Simulation summary

Formula  Symmetry  observed  Method  V/N [Å3/atom]
SnGeO₄  I4₁md, tetragonal  -  PBEsol  10.8
SnGeC₂  Cm, monoclinic  -  LDA  13.5
VYO₄  I4₁/amd, tetragonal  volume = 13.28 Å³/atom (diffraction)  LDA  12.7
CuInSe2  Pmn21  CuInSe2 (I-42d): volume = 24.26 Å³/atom (diffraction)  PET-MAD-S 1.6 (machine-learned potential)  24.6